First-principles data

When Cs2Al2P2S (space group C2/m, no. 12) (biaxially strained by -1% in the (001) plane) is calculated with HSE06, the cell volume per atom is 27.7 Å^3/atom.
When dehydroxylated pyrophyllite (Al2Si4O11) (space group P-1, no. 2) (-0.75% uniaxial strain parallel to [010]) is calculated with r2SCAN+D3(BJ), the cell volume per atom is 12.7 Å^3/atom. Measurements on unstrained Al2Si4O11 (P-1) find a volume of 13.02 Å³/atom (diffraction).
We ran r2SCAN on MgHg5S2Te4 (space group P3m1, no. 156) (pressure: 6 GPa) and found that its cell volume per atom is 28.6 Å^3/atom.
When bismuth stannate (space group C2/m, no. 12) is calculated with HSE06, the cell volume per atom is 17.3 Å^3/atom.
When MnZn3Te4 (space group P-42m, no. 111) is calculated with HSE06, the cell volume per atom is 29.9 Å^3/atom.
We ran MS-B86bl on MgZr2Cu (space group P4mm, no. 99) and found that its cell volume per atom is 20.1 Å^3/atom.
We ran SevenNet-0 (machine-learned potential) on Rb2Ca2SbBi (space group P4mm, no. 99) (remark: doubtful: it relaxed to a cell whose proportions differ from the given one's by over 8%) and found that its cell volume per atom is 43.4 Å^3/atom.
When MgZnS2 (space group P3m1) (at 4 GPa) is calculated with PET-OMat-S (machine-learned potential), the cell volume per atom is 20.4 Å^3/atom.
When In2Ga2N3Sb (space group R3m, no. 160) (pressure: 4 GPa) is calculated with PBEsol, the cell volume per atom is 16.5 Å^3/atom.
We ran HSE06 on BaSrAsI (space group R3m) and found that its cell volume per atom is 39.2 Å^3/atom.
When Zr3Au2Cd (space group P4/mmm, no. 123) is calculated with OFR2, the cell volume per atom is 19.6 Å^3/atom.
We ran rev-vdW-DF2 on In4AuSb5 (space group R3m, no. 160) and found that its cell volume per atom is 35.3 Å^3/atom.
We ran PBEsol on ZrAl3-type Pd3In (space group I4/mmm, no. 139) and found that its cell volume per atom is 15.6 Å^3/atom.
When MgZnY (space group P-62m, no. 189) is calculated with WC, the cell volume per atom is 22.8 Å^3/atom.
When In3NAsSb (space group P3m1, no. 156) (+1% uniaxial strain parallel to [1-100]) is calculated with MACE-MPA-0 (machine-learned potential), the cell volume per atom is 26.7 Å^3/atom.
When IrAuIn2 (space group Fm-3m, no. 225) is calculated with PBEsol+SOC, the cell volume per atom is 17.8 Å^3/atom.
When YCu2Al3 (space group P6/mmm, no. 191) is calculated with r2SCAN+SOC, the cell volume per atom is 16.4 Å^3/atom.
When TiAlMoNi (space group Cmm2, no. 35) is calculated with AM05, the cell volume per atom is 13.8 Å^3/atom.
When Ti4In2CO (space group P-3m1) is calculated with PET-OMat-S (machine-learned potential), the cell volume per atom is 15.0 Å^3/atom.
We ran HSEsol on Ta5Ag (space group P2/m, no. 10) and found that its cell volume per atom is 17.5 Å^3/atom.
When Hf3ZrO8 (space group P2/m) is calculated with PBEsol, the cell volume per atom is 12.5 Å^3/atom.
We ran PBEsol on HfTiAl2 (space group Cmmm, no. 65) and found that its cell volume per atom is 17.1 Å^3/atom.
We ran r2SCAN+rVV10 on B6P2AsSb3 (space group P3m1) and found that its cell volume per atom is 15.1 Å^3/atom.
We ran PET-OMat-S (machine-learned potential) on YLu3S8 (space group P1) and found that its cell volume per atom is 22.1 Å^3/atom.